Lu2CaO4 in P4_122, #91 by r²SCAN => volume 14.6 Å³/atom; vs measured: Lu2CaO4 (Pnma): volume = 13.29 Å³/atom (diffraction)
Ni2Mn in C2/m, #12 by r²SCAN => volume 11.4 Å³/atom
Pd2OsTe6 in P-31m by r2SCAN+rVV10 => volume 24.4 Å³/atom
RuRe3O in P-3m1, #164 by r²SCAN => volume 13.6 Å³/atom
Ca46Ba24Na3P47 in P31m, #157 by r²SCAN => volume 30.9 Å³/atom
BiVO4 in P3212 by r²SCAN => volume 17.3 Å³/atom; vs measured: BiVO4 (Pbcn): volume = 13.51 Å³/atom (diffraction)
Zn8Ni9Ca2 in R-3m, #166 by r²SCAN => volume 13.6 Å³/atom
PdAg7F4 in P2/m, #10 by r²SCAN => volume 14.7 Å³/atom
Lu2LiTe4 in R-3m, #166 by r2SCAN+rVV10 => volume 30.3 Å³/atom
rubidium auride (RbAu) in Pm-3m, #221 by r²SCAN => volume 34.4 Å³/atom; vs measured: volume = 34.64 Å³/atom (diffraction)
Th3Te in Pbcm, #57 by GGA-PBEsol => volume 30.9 Å³/atom
Ti5In2N3 in R-3m, #166 by r²SCAN => volume 13.3 Å³/atom